Simulation summary

[MACE-MPA-0 (machine-learned potential)] L12 Pt3Zn (Pm-3m), +1% uniaxial strain along [001]: total energy per atom referenced to zero strain = 0.532 meV atom⁻¹, uniaxial stress σ (positive in tension) = 1.142 GPa
[GGA-PBE] fluorite-type strontium chloride: V/N = 29 A^3/atom [experiment: volume = 28.30 Å³/atom (diffraction)]
[Stillinger-Weber (force field)] MoSe2 (molybdenum diselenide), ultrathin sheet (remark: without LO-TO splitting): top zone-centre optical mode = 403 cm^-1
[GGA-PBE] trigonal Sc2InGaO6 (P-3m1, #164): directional harmonic mean hole mass ⟨1/mh*⟩⁻¹ = 0.689 mₑ